orthorhombic CsNaMgPb [Ama2], under uniaxial strain of +0.75% in the [001] direction by HSE06 hybrid DFT (remark: doubtful: the average over energy may be far from the value at the Fermi level itself, and can even change the other way) -> D(E) averaged from about 0.2 eV below to about 0.2 eV above E_F 0.208 states/eV per atom
rhombohedral CrHgO₂ [R-3m], ↑↓↑↓ spin order by r2SCAN meta-GGA -> net magnetization 0.00 μB/atom
monoclinic KSe₃ [C2] by r2SCAN meta-GGA -> ΔH_f -0.56 eV per atom
tetragonal FePt₂Ag [P4/mmm] by EAM (force field) (remark: without LO-TO splitting) -> highest Γ-point phonon frequency 246 1/cm
Ba2AgPd3Zn4 [C222] by DFT-LDA -> D(E) averaged from about 0.2 eV below to about 0.2 eV above E_F 0.497 states/eV per atom
AgAs₂BiSe₆, freestanding sheet, in the AgP₂BiSe₆ lattice by DFT-LDA (remark: doubtful) -> electron affinity χ 5.15 eV
triclinic C₁₂H₄F₄I₂O₂ [P-1] by optPBE-vdW (remark: doubtful: the cell isn't fully relaxed) -> volume per atom 14.1 Å³ per atom [experiment: volume = 14.75 Å³/atom (296 K, diffraction)]
monoclinic C₄OS₅ [Pc], at 8 GPa by HSE06+D3 -> volume per atom 13.9 Å³ per atom [experiment: C4OS5 (Pc) at ambient pressure: volume = 18.66 Å³/atom (294 K, diffraction)]
tetragonal NaCaIrH₆ [P4₂/mmc] by DFT (PBEsol) -> isotropic aggregate V_S 2.546 km s⁻¹, Debye characteristic temperature from elastic data 388.4 K
rhombohedral Ag₂Zn₃Al₃ [R32] by HSE06 hybrid DFT -> ΔH_f -0.02 eV per atom
tetragonal W₅TaNi₂ [P-4m2] by EAM (force field) -> VRH shear modulus G 102.9 GPa, isotropic Young's modulus in the Voigt–Reuss–Hill (VRH) scheme 268.7 GPa, C11 452.5 GPa, C12 112.2 GPa, C13 118.0 GPa, C33 469.7 GPa
MgCuNiIn [F-43m] by DFT (PBEsol) -> ΔH_f -0.16 eV per atom
hexagonal NbMo₂Se₄Te₂ [P-6m2], under uniaxial strain of -0.8% in the [11-20] direction by r2SCAN+D3(BJ) -> net magnetization 0.10 μB/atom
tetragonal LiHg₂AlSe₄ [I-4] by r2SCAN meta-GGA -> volume per atom 26.0 Å³ per atom
Ba2AuO2F [R-3m] by DFT (PBEsol) -> volume per atom 21.9 Å³ per atom
Co5Ga [Cmmm], no spin by DFT (PBEsol) -> D(E) averaged from about 0.4 eV below to about 0.4 eV above E_F 1.897 states/eV per atom, relative energy (reference: run with ferromagnetic initial moments) 85.73 meV per Co atom
orthorhombic VIrRhCo [Pmmm] by DFT (PBEsol) -> volume per atom 12.5 Å³ per atom
rhombohedral ZrS₂ (zirconium disulfide) [R-3m] by r2SCAN+rVV10 -> VRH shear modulus G 21.75 GPa, isotropic Young's modulus in the Voigt–Reuss–Hill (VRH) scheme 54.67 GPa, C11 140.9 GPa, C12 29.41 GPa, C13 9.67 GPa
orthorhombic Ga₄CO₄ [Cmc2₁], in the Al₄CO₄ lattice by TPSS -> calculated electronic band gap 3.16 eV
tetragonal NbNi₂Fe [P4/mmm] by r2SCAN meta-GGA -> D(E) averaged from about 0.2 eV below to about 0.2 eV above E_F 0.934 states/eV per atom, average band velocity magnitude at E_F 2.662 10⁵ m/s, spin polarisation of the electronic states near the Fermi level -63.56 %, largest local magnetic moment (spin contribution) 2.854 Bohr magnetons, atomic orbital magnetic moment (most magnetic element) 0.039 Bohr magnetons
tetragonal Y₂O₂Te (yttrium oxytelluride) [I4/mmm], biaxial ε_∥ = +1%, (110) plane by DFT (PBEsol) -> harmonic average of the effective mass of holes over crystal directions 0.410 m_e, E_strained − E_unstrained 2.014 meV per atom, half-trace of the in-plane stress tensor (compression negative) 1.708 GPa
AgCuInGaSe4 [I-4] by r2SCAN0 -> calculated min. direct gap 1.919 eV
tetragonal Co₃Pt₄Cu [P4/mmm] by r2SCAN meta-GGA -> volume per atom 13.4 Å³ per atom
SrNiO2 [P4/mmm] by PET-OMat-S (machine-learned potential) -> volume per atom 13.6 Å³ per atom [experiment: SrNiO2 (Cmcm): volume = 14.34 Å³/atom (diffraction)]
cubic NaSrTiBiO₆ [F-43m] by MS0 -> volume per atom 13.0 Å³ per atom
tetragonal Pb₂Sn₂STe₃ [P4mm] by DFT (PBEsol) (remark: doubtful) -> extinction coefficient at 589 nm 5.004
orthorhombic Ni₆Al₅Si [Cmmm] by HSEsol -> volume per atom 11.3 Å³ per atom
AlNbO4 [Cmcm] by AK13 -> calculated min. direct gap 4.117 eV
monoclinic TiZrVTe₆ [Cm], biaxially strained by +1.6% in the (001) plane, cell otherwise fixed by MS-PBEl -> D(E) averaged from about 0.2 eV below to about 0.2 eV above E_F 0.294 states/eV per atom, spin polarisation of the electronic states near the Fermi level 26.70 %, largest local magnetic moment (spin contribution) 1.761 Bohr magnetons
C6Br4S4 [P21/c] by rVV10 -> ΔH_f 0.17 eV per atom
V3W3RhGa [R3] by PET-OMat-S (machine-learned potential) -> bulk modulus K 226 GPa
FePt2Zn [P4/mmm] by DFT (PBEsol) -> calculated electronic band gap 0.00 eV